WC run on CoIrAl (F-43m, #216), FM configuration finished: magnetic moment = 0.70 Bohr magnetons per atom
BEEF-vdW run on Hf4Mn (Ibam, #72) finished: magnetic moment = 0.13 Bohr magnetons per atom
PBEsol+U run on CaMnO3 (Cmcm) finished: magnetic moment = 0.60 Bohr magnetons per atom
PBEsol run on CrRh6Pt (P4/mmm, #123) finished: magnetic moment = 0.08 Bohr magnetons per atom
PBEsol run on hexagonal Gd2O3 (P-3m1), +0.5% biaxial strain in the (10-10) plane finished: magnetic moment = 2.80 Bohr magnetons per atom
LDA run on Sr2FeZnO6 (Fm-3m, #225), under an applied pressure of 3 GPa finished: magnetic moment = 0.40 Bohr magnetons per atom
PBEsol run on BaMoH6 (R-3m, #166) finished: magnetic moment = 0.28 Bohr magnetons per atom
LAK run on chromium(III) oxide chloride, atomically thin sheet, uniaxial ΔL/L_0 = -0.5% along the in-plane direction orthogonal to a shortest lattice vector finished: magnetic moment = 1.00 Bohr magnetons per atom
BEEF-vdW run on ScU3Cu8Si8 (I4mm, #107) finished: magnetic moment = 0.34 Bohr magnetons per atom
r2SCAN run on Ir5Fe (Pm, #6), under an applied pressure of 4 GPa finished: magnetic moment = 0.51 Bohr magnetons per atom
PBE+U run on SrNi2F8 (I422, #97) finished: magnetic moment = 0.18 Bohr magnetons per atom
AM05+SOC run on Cr7Ni (Im-3m, #229) finished: magnetic moment = 0.10 Bohr magnetons per atom
PBEsol run on L21 MnNi2Sb, uniaxial strain ∥ [001]: +1% finished: magnetic moment = 0.98 Bohr magnetons per atom; vs measured: unstrained MnNi2Sb (Fm-3m): saturation moment per atom = 0.925 μB (low-temperature magnetization)
AM05 run on TiMnFe4 (F-43m, #216) finished: magnetic moment = 1.61 Bohr magnetons per atom
HSE06 run on Ca2FePbO6 (I4/m, #87) (remark: not the ground state) finished: magnetic moment = 0.40 Bohr magnetons per atom
PBEsol run on La2Rh4FeP3 (P-4m2) finished: magnetic moment = 0.29 Bohr magnetons per atom